CaN2Cl2 (C2/m, #12) / rVV10 / softest optical mode frequency at q = 0 (negative if unstable) 34.96 1/cm
Ti2Zn3Ga (Pmm2, #25) / DFT-PBEsol / formation energy from the elements -0.30 eV atom⁻¹
CuZnHgBS4 (I-4, #82) / DFT-PBEsol / ΘD (elastic) 334.7 K
hafnon (hafnium orthosilicate) / DFT-PBEsol / average volume per atom 10.7 Å3/atom [observed: volume 10.73 Å³/atom (diffraction)]
NbZnCu4 (F-43m) / PET-OMat-S (machine-learned potential) / longitudinal wave speed cL in a polycrystal 4.848 km/s / polycrystalline shear wave velocity 2.345 km/s / ΘD (elastic) 330.7 K
ordered AlP0.6As0.4 (R3m, #160), -1.2% biaxial strain in the (0001) plane / DFT-HSE06 / calculated E_gap 1.94 eV
SbNO (Cc) / DFT-HSE06 / calculated direct band gap 3.129 eV
ordered CdSe0.5Te0.5 (P-4m2, #115), -1.5% uniaxial strain along [001] / DFT (LDA) / average volume per atom 29.6 Å3/atom